Cu3TeS3Cl (R3m): theory against experiment

Lattice constant c: calculated: GGA-PBE 10.33 Å; r²SCAN 10.29 Å; GGA-PBEsol 10.14 Å | measured: 10.387 Å (diffraction); 10.401 Å (293 K, diffraction)
Highest zone-center phonon (calculated without LO-TO splitting): calculated: SevenNet-0 (machine-learned potential) 314 cm⁻¹; r²SCAN 353 cm⁻¹; GGA-PBEsol 351.8 cm⁻¹; GGA-PBE 333.6 cm⁻¹ | measured: 359 cm⁻¹ (powder, Raman)
Volume: calculated: GGA-PBEsol 19.38 Å³/atom; SevenNet-0 (machine-learned potential) 20.48 Å³/atom; GGA-PBE 20.62 Å³/atom; CHGNet 0.3.0 (machine-learned potential) 20.49 Å³/atom; AM05 19.83 Å³/atom; r²SCAN 20.01 Å³/atom; PET-OMat-S (machine-learned potential) 20.41 Å³/atom; PET-OMat-S+D3(BJ) (machine-learned potential) 19.36 Å³/atom; HSE 20.53 Å³/atom; r2SCAN+rVV10 19.65 Å³/atom; PET-OMAD-S (machine-learned potential) 19.41 Å³/atom; PBE+D3(BJ) 19.57 Å³/atom | measured: 20.25 Å³/atom (diffraction); 20.34 Å³/atom (293 K, diffraction)
Lattice constant a: calculated: r²SCAN 7.339 Å; GGA-PBE 7.438 Å; GGA-PBEsol 7.278 Å | measured: 7.35 Å (diffraction)